Computed values

formula & symmetry & case & method & remark & result & experiment \\
\hline
SiO2 & Cmc21 & - & HSE06 & - & calculated minimum direct band gap 7.68 eV & SiO2 (P42/mnm): optical gap 8.75 eV (single crystal, 290 K, optical absorption threshold) \\
CoRh3O6 & Pna21 & - & r2SCAN+U & - & net spin moment 0.00 Bohr magnetons per atom & - \\
hexagonal Al$_3$Nb$_2$Ni & P6$_3$/mmc & - & r²SCAN & - & modulus of rigidity (G) 120 GPa; E 291 GPa & - \\
orthorhombic scandium monoboride & Cmcm & - & r²SCAN & - & formation enthalpy -0.57 eV per atom & - \\
La2CoNi9 & Immm & - & r²SCAN & - & formation enthalpy -0.20 eV per atom & - \\
Ti5O8 & Cmcm & double counting: following, bands: r2scan, kelvin: 600 & r2SCAN+DMFT at 600 K, paramagnetic & - & paramagnetic DFT+DMFT gap 0.0 eV; largest screened local moment along one axis from paramagnetic DMFT 0.98 Bohr magnetons; largest unscreened (instantaneous) local moment along one axis within DMFT 1.42 Bohr magnetons & - \\
hexagonal Fe$_6$MoTi$_2$ & P6$_3$/mmc & - & r²SCAN & - & net spin moment 1.40 Bohr magnetons per atom & - \\
orthorhombic B$_2$C$_5$LiN & Imm2 & - & r²SCAN & - & bulk modulus B 132 GPa & - \\
tetragonal Ca$_2$GaN$_4$Nb & I$\bar{4}$ & - & HSE06 & - & calculated energy band gap 4.06 eV & - \\
monoclinic CF$_6$Ni & P2$_1$ & nonmagnetic calculation & r2SCAN+rVV10 & - & average volume per atom 10.7 Å³ per atom & - \\
orthorhombic PtSe$_3$Sn & Pnma & (103) slab & r2SCAN+rVV10 & - & surface energy 0.35 J m-2 & - \\
rhombohedral Mo$_2$N$_6$W & R32 & - & r²SCAN & - & net spin moment 0.00 Bohr magnetons per atom & - \\
monoclinic silver phosphate & C2/c & nonmagnetic calculation & r2SCAN+rVV10 & - & formation enthalpy -1.25 eV per atom & Ag3PO4 (P-43n): formation enthalpy -1005 kJ/mol, or -1.302 eV/atom (298 K) \\
fluorite cadmium fluoride & Fm$\bar{3}$m & - & the relaxation of a second structure type (r2SCAN) & - & change in DFT band gap on going to the rutile structure -0.22 eV; ΔV/V$_{initial}$ (initial phase → rutile phase) 17.0 % & - \\
orthorhombic Mo$_2$Sb$_2$Te & Pbcn & nonmagnetic calculation & r2SCAN+rVV10 & - & ρ 9.12 g cm⁻³; cohesive energy E$_c$ 3.89 eV per atom; total density of states (TDOS) at E$_F$ 0.052 per eV per atom & - \\
Li3Ni5OF11 & P1 & - & r2SCAN+U & - & net spin moment 0.10 Bohr magnetons per atom & - \\
monoclinic O$_5$SrTeTi & P2$_1$/m & - & r²SCAN & - & calculated minimum direct band gap 3.05 eV & - \\
triclinic O$_{33}$Ru$_{10}$Sr$_{11}$ & P$\bar{1}$ & - & HSE06 & - & calculated energy band gap 0.68 eV & - \\
MgAl2S4 & Pmn21 & - & r²SCAN & - & calculated minimum direct band gap 3.71 eV & MgAl2S4 (Pnma): band gap 4.14 eV (single crystal, 300 K, optical energy gap) \\
trigonal Fe$_6$Ga$_2$Ir$_3$O$_{18}$Sc & P$\bar{3}$1m & - & r²SCAN & - & bulk modulus B 205 GPa & - \\
monoclinic FeO$_5$PdSb & Cc & - & r2SCAN+U+rVV10 & - & formation enthalpy -1.28 eV per atom & - \\
cubic AsCoMn & F$\bar{4}$3m & - & r²SCAN & - & ρ 7.38 g cm⁻³; energy relative to competing phases 83 meV per atom; cohesive energy E$_c$ 3.86 eV per atom; total density of states (TDOS) at E$_F$ 0.58 per eV per atom & - \\
NiV2Cl6 & R-3 & - & r2SCAN+U & the magnetic order is undecided & net spin moment 0.11 Bohr magnetons per atom & - \\
monoclinic CMg$_2$N$_2$O & C2/m & - & r2SCAN+rVV10 & - & ρ 2.89 g cm⁻³; cohesive energy E$_c$ 5.46 eV per atom & - \\